DFT results

AsB₅N₄ (space group I4̄, #82) / PET-OMAD-S (machine-learned potential) / arithmetic mean of the Voigt and Reuss shear moduli 264.5 GPa / E_Hill 609.5 GPa / C11 596.2 GPa / C12 133.3 GPa / C13 145.0 GPa / C33 589.4 GPa
MoPt2-type Pt₂V, (010) in-plane biaxial strain of -1.5% / SG4 (remark: without LO-TO splitting) / highest Γ-point phonon frequency 240 cm-1
SSeSnSr (space group Pmm2, #25) / GGA-PBEsol / bulk modulus B_0 44 GPa
LaPdSn (space group P63/mmc) / PET-MAD-S 1.6 (machine-learned potential) (remark: doubtful: it relaxed to a cell whose proportions differ from the given one's by over 8%) / softest optical mode frequency at q = 0 (negative if unstable) -52.11 cm-1
cubic CdO2 (space group Pa-3), -3.6% biaxial strain in the (110) plane / GGA-PBEsol / volume 12 Å³/atom
Hf₃Ti₂In intermetallic (space group Cmmm, #65) / optPBE-vdW / volume 21 Å³/atom
tantalum titanium germanide TaTi₃Ge₂ (space group I4mm, #107) / optB88-vdW / N(E) within ~0.2 eV of E_F 0.772 states/eV per atom
CsKNaLuF6 (space group I-4) / SG4 / volume 17 Å³/atom
GePdTe (space group Pmn2₁, #31) / WC / volume 21 Å³/atom
As₄SiSnZn₂ (space group I4̄2m, #121), under 1.5 GPa / HSE / change in cell volume -2.063 %
magnesium zinc telluride Mg₂Zn₃Te₅ (space group I4̄m2, #119), uniaxially strained by -0.75% along [110] / GGA-PBEsol (remark: without LO-TO splitting) / highest Γ-point phonon frequency 301 cm-1
Ag₂BInO₄ (space group I4̄, #82) / HSE / calculated minimum direct band gap 1.783 eV
lanthanum yttrium copper oxide LaY₂Cu₃O₆ (space group C2/m, #12) / r²SCAN / E_f -2.6 eV atom⁻¹
CsBrF (space group I4/mmm) / HSE / calculated energy gap 4.0 eV
HgTe (space group P3221), +3.6% shear strain between [11-20] and [0001] / optB88-vdW (remark: without LO-TO splitting) / highest Γ-point phonon frequency 160 cm-1; vs lab value: HgTe (zinc blende, F-43m): highest zone-centre phonon 116 cm⁻¹ (film, 1.5 K, resonant Raman scattering)
Ge₂SiSn (space group P3m1, #156) / PET-OMat-S (machine-learned potential) / volume 26 Å³/atom